| Formula | Space group | System | Theory | Remark | Result | experiment |
|---|---|---|---|---|---|---|
| hexagonal HfNi6Ge6 | P6/mmm, #191 | - | HSE06 hybrid DFT | - | volume per atom 13.2 A^3/atom | - |
| Fe5Co5PtNi | Imm2 | +1% biaxial strain in the (001) plane | GAM | - | total magnetic moment per atom 2.05 μ_B/atom | - |
| MgSc5Mn3Ni3 | Imm2 | - | DFT (PBEsol) | - | lattice parameter along the a axis 4.511 Å; unit-cell parameter b 13.52 Å; lattice parameter c 6.145 Å; volumetric mass density 5.230 g/cm3; mean distance to the closest neighbouring atom 2.683 Å | - |
| La4SnPTe2 | P2/m | - | HSE06 hybrid DFT | doubtful: it includes the strain energy of another functional's geometry | formation energy from the elements -1.63 eV per atom | - |
| orthorhombic HfIrNiSi2 | Cccm, #66 | - | SCAN | - | average DOS within approximately ±0.2 eV of the Fermi level 0.373 states/eV per atom | - |
| antiperovskite Ba3SnO | Pm-3m | -1.5% uniaxial strain along [001] | MACE-MPA-0 (machine-learned potential) | - | volume per atom 32.9 A^3/atom | unstrained Ba3SnO (Pm-3m): volume 32.34 Å³/atom (diffraction) |
| trigonal InBPSb | P3m1, #156 | - | r2SCAN meta-GGA | - | mh* (harmonic average over directions) 0.180 mₑ; GH 50.15 GPa; VRH-averaged elastic modulus E 123.6 GPa; elastic constant C11 148.2 GPa; elastic constant C12 40.95 GPa | - |
| tetragonal Pb2GeO4 | I4/mmm, #139 | - | DFT (PBEsol) | - | conduction-band effective mass 0.26 mₑ | - |
| KC2N2I | C2/m | -1% uniaxial strain along [010] | PET-OMat-S+D3(BJ) (machine-learned potential) | - | volume per atom 24.2 A^3/atom | - |
| orthorhombic Mo4Ir2PtAg | Pmm2, #25 | +2.25% biaxial strain in the (001) plane | r2SCAN meta-GGA | - | lattice parameter along the a axis 2.815 Å; unit-cell parameter b 4.576 Å; lattice parameter c 9.681 Å; volumetric mass density 14.27 g/cm3; mean distance to the closest neighbouring atom 2.772 Å; smallest first-neighbour distance of molybdenum 2.735 Å | - |
| NaGaTe2 | Cccm | - | mBJ | doubtful | mh* (harmonic average over directions) 0.684 mₑ | - |
| monoclinic Zr4Ag | C2/m, #12 | - | OFR2 | - | average DOS within approximately ±0.2 eV of the Fermi level 1.110 states/eV per atom | - |